Simulation summary

cubic copper(I) sulfide (Cu2S) (#224), +3% biaxial strain in the (001) plane / MACE-MPA-0 (machine-learned potential) / atomic volume 20.4 Å³ per atom; vs observed: unstrained Cu2S (P43212): volume = 15.02 Å³/atom (diffraction)
hexagonal Co9Mg5P7 (#174) / PBEsol / atomic volume 12.2 Å³ per atom
rhombohedral CGeSSn (#160), at 16 GPa / PET-OMAD-S (machine-learned potential) / atomic volume 15.8 Å³ per atom
orthorhombic Al4GaInP6 (#21) / GFN1-xTB (tight binding) / atomic volume 22.3 Å³ per atom
Al4PAs3 (Pmm2) / PBE / atomic volume 22.8 Å³ per atom
monoclinic Cd6Mg2S3Se5 (#8), -1% biaxial strain in the (001) plane / MACE-MPA-0 (machine-learned potential) / atomic volume 27.7 Å³ per atom
tetragonal AlLaMgO4 (#107) / MACE-MPA-0 (machine-learned potential) / atomic volume 12.6 Å³ per atom
rhombohedral MgO3Pb (#148), at 5 GPa / PBEsol / atomic volume 11.8 Å³ per atom
monoclinic Ga4HfO8 (#12) / PBE / atomic volume 12.2 Å³ per atom
orthorhombic SeTeZn2 (#26) / Stillinger-Weber (force field) / atomic volume 25.6 Å³ per atom
Si3C2Ge (Imm2) / PBEsol / atomic volume 13.0 Å³ per atom
orthorhombic Sn2V (#70), -0.8% uniaxial strain along [010] / PET-OMAD-S (machine-learned potential) / atomic volume 19.5 Å³ per atom; vs observed: unstrained Sn2V (Fddd): volume = 20.24 Å³/atom (diffraction)
orthorhombic O2PbSn (#28), -1% biaxial strain in the (001) plane / LDA / atomic volume 17.2 Å³ per atom
orthorhombic CoNi2Si6 (#71) / optB86b-vdW / atomic volume 13.0 Å³ per atom
trigonal MgO2Zn (#156), at 10 GPa / PBEsol / atomic volume 11.1 Å³ per atom
cubic Co4ScZr (#216) / SevenNet-0 (machine-learned potential) / atomic volume 13.6 Å³ per atom
Sn3Si7 (I-4m2) / r2SCAN / atomic volume 24.0 Å³ per atom
cubic strontium hydride (SrH2) (#225) / r2SCAN / atomic volume 16.8 Å³ per atom; vs observed: SrH2 (Pnma): volume = 14.93 Å³/atom (293 K, diffraction)
2H-tungsten diselenide (#194) / rev-vdW-DF2 / atomic volume 20.6 Å³ per atom; vs observed: volume = 20.26 Å³/atom (diffraction)
hexagonal gallium phosphide (GaP) (#187) / PBE / atomic volume 18.1 Å³ per atom; vs observed: GaP (F-43m): volume = 20.24 Å³/atom (diffraction)
galena (lead sulfide) (#225), +2.4% uniaxial strain along [001] / PBE+SOC / atomic volume 27.3 Å³ per atom; vs observed: unstrained PbS (Fm-3m): volume = 25.86 Å³/atom (120 K, diffraction)
PbTiN2 (R-3m) / LDA / atomic volume 12.3 Å³ per atom
trigonal MoS3SeW (#156), +1.5% uniaxial strain along [1-100] / PET-OMat-S+D3(BJ) (machine-learned potential) / atomic volume 18.3 Å³ per atom
Ruddlesden-Popper HfO4Sr2 / PBEsol / atomic volume 15.0 Å³ per atom